According to DFT-LDA, AlMnRuZr (space group F-43m) (uniaxial strain ε = +0.8% along [001]) has a volume per atom of 14 Å^3/atom.

According to optB88-vdW, SnNi4U (space group F-43m) (remark: doubtful) has a volume per atom of 15 Å^3/atom.

At the r2SCAN meta-GGA level, Cd2Ge3 (space group C2/m) shows a volume per atom of 21 Å^3/atom.

According to r2SCAN meta-GGA, rock-salt ZnTe (space group Fm-3m) has a volume per atom of 23 Å^3/atom. When ZnTe (F-43m) is measured, the volume is 28.08 Å³/atom (diffraction).

At the r2SCAN meta-GGA level, CrAlF6 (space group P4/mmm) (P4/mmm order with 33% unlike pairs) shows a volume per atom of 13 Å^3/atom.

At the PET-OMat-S (machine-learned potential) level, GaIr2B (space group Cmcm) shows a volume per atom of 13 Å^3/atom.

According to PET-OMat-S (machine-learned potential), In2Pd5 (space group Cccm) has a volume per atom of 17 Å^3/atom.

At the r²SCAN+SOC level, Al4Cu2MoNb (space group P-4m2) shows a volume per atom of 15 Å^3/atom.

According to r2SCAN meta-GGA, CaOF (space group C2/m) (under biaxial strain of +2.4% in the (001) plane) has a volume per atom of 13 Å^3/atom.

According to r²SCAN-L, GaAs (space group P63/mmc) has a volume per atom of 19 Å^3/atom. In experiments on GaAs (F-43m), the volume is 22.59 Å³/atom (diffraction).

At the r²SCAN+D3(BJ) level, C9H11NO3 (space group P1) shows a volume per atom of 9 Å^3/atom. In the lab, it shows a volume of 9.32 Å³/atom (173 K, diffraction).

At the r2SCAN meta-GGA level, CuPtPTe2 (space group Cmc21) (under biaxial strain of +2% in the (100) plane) shows a volume per atom of 22 Å^3/atom.